Calculated properties

In the lab, TaS2 (P63/mmc) shows a plasma energy of 2.98 eV (roughly, in the basal plane, from the integrated optical conductivity, on a single crystal) and a plasma energy of 2.98 eV (single crystal, in the basal plane, in-plane reflectivity).
Q: What does optB88-vdW give for 3R-TaS2 (R3m)?
A: The density of states within about 0.2 eV of the Fermi energy is 0.762 states/eV per atom, the Fermi-surface average of v_F is 2.671 10⁵ m/s, the free-carrier plasma energy averaged over all directions is 3.005 eV, the in-plane Drude plasma frequency is 3.653 eV, the Drude plasma frequency for light polarized along c is 0.638 eV and the orientationally averaged ρλ figure of merit is 16.21 10⁻¹⁶ Ω m².

Task: estimate the DFT-LDA result for In2AlSb3 (P-3m1).
Answer: density of states within about 0.2 eV of the Fermi energy 0.604 states/eV per atom

Task: estimate the LAK result for PtBi2 (P-3m1).
Answer: density of states within about 0.2 eV of the Fermi energy 0.544 states/eV per atom, Fermi-surface average of v_F 7.709 10⁵ m/s and energy relative to the P31m phase -29.04 meV per atom

Task: estimate the r²SCAN result for SiC (Pmm2) ((010)-plane biaxial strain: +2.4%).
Answer: density of states within about 0.2 eV of the Fermi energy 0.136 states/eV per atom and ⟨σ_∥⟩ (tension positive) 7.591 GPa